DFT results

HSE06 hybrid DFT gives BaGeCl6 (P63/m) a calculated band gap of 3.39 eV.
r2SCAN meta-GGA gives Mg3Co5B2 (Pbam) (no spin) a calculated band gap of 0.00 eV.
r²SCAN+D4 gives BiTeF (R-3m) a calculated band gap of 1.42 eV.
HSE06 hybrid DFT predicts that Ag2CO3 (P21/m) has a calculated band gap of 1.88 eV. As measured, it has a band gap of 2.5 eV (monoclinic).
r2SCAN meta-GGA gives CoAsTe (P212121) a calculated band gap of 0.00 eV.
r²SCAN+rVV10 predicts that MoOCl4 (I4) has a calculated band gap of 1.46 eV.
r²SCAN+rVV10 gives Au2MgCl4 (C2/m) a calculated band gap of 2.25 eV.
HSE06 hybrid DFT gives LaWN3 (C2/c) a calculated band gap of 3.42 eV. Experiment gives LaWN3 (R3c) a band gap of 1.2 eV (powder).
HSE06 hybrid DFT gives Ir2ZnS4 (Fd-3m) a calculated band gap of 2.13 eV.
HSE06 hybrid DFT predicts that HfTl2O2F2 (P-3m1) has a calculated band gap of 2.62 eV.
r²SCAN+U+rVV10 gives Co2TeO6 (P21/c) a calculated band gap of 1.57 eV.
r²SCAN+rVV10 gives La4I9Br3 (P1) a calculated band gap of 2.72 eV.
r2SCAN meta-GGA gives NiCu2O4 (Imma) a calculated band gap of 0.00 eV.
r2SCAN meta-GGA gives Ba2Pb(BO3)2 (C2/m) a calculated band gap of 3.01 eV.
HSE06 hybrid DFT gives CrVB2O6 (R-3) a calculated band gap of 3.32 eV.
HSE06 with spin-orbit coupling predicts that AlTlRb2F6 (F-43m) has a calculated band gap of 6.47 eV.
r²SCANh gives CaLiP7 (P212121) a calculated band gap of 2.48 eV.
HSE06 hybrid DFT gives InSbTe2 (R-3m) a calculated band gap of 0.00 eV.
HSE06 hybrid DFT gives MgLuLiSe3 (R3m) a calculated band gap of 2.90 eV.
HSE06 hybrid DFT gives Rb2Mn3Te4 (C222) a calculated band gap of 2.23 eV.
HSE06+D3 gives SnLiF3 (P63mc) a calculated band gap of 5.45 eV.
r²SCAN+rVV10 gives LuRbS2 (P-3m1) a calculated band gap of 2.74 eV. In the lab, LuRbS2 (R-3m) shows a band gap of 4.0 eV (doped, band edge in photoluminescence excitation).
r²SCAN+rVV10 gives Sc2LaS4 (Cmcm) a calculated band gap of 0.00 eV.
DFT (PBE) predicts that Tl3AlF6 (R-3m) has a calculated band gap of 3.48 eV.